Formula, Space group, Case, lab value, Theory, Volume [Å³/atom]
PtSrO3, #62, -, -, r2SCAN meta-GGA, 12.5
Lu7ScHf6N14, P1, -, -, r2SCAN meta-GGA, 12.3
delafossite ScAgO2, -, -, -, r2SCAN meta-GGA, 13.8
WNb3Se8, #194, -, -, vdW-DF-cx, 20.7
Zr5ThC2N4, #11, -, -, r2SCAN meta-GGA, 13.3
SnTa2ZrN, #129, -, -, r2SCAN meta-GGA, 16.7
WZnPbCaO6, #7, -, -, r²SCAN+rVV10, 12.1
MnN, Fm-3m, no spin, -, r2SCAN meta-GGA, 7.9
Ta4Se9, #160, -, -, r²SCAN+rVV10, 26.1
V3In2Cl8, #186, -, -, r²SCAN+rVV10, 26.2
MgThPN, #129, -, -, r2SCAN meta-GGA, 19.3
NaAlO2, Cm, -, -, r2SCAN meta-GGA, 12.3
AlB3C3N2, Aem2, -, -, r2SCAN meta-GGA, 14.3
W3Sb, #129, -, -, r2SCAN meta-GGA, 18.7
Pb2YGe, #63, -, -, r2SCAN meta-GGA, 27.4
Na2TeO3, #14, -, volume = 14.67 Å³/atom (diffraction), r²SCAN+rVV10, 13.9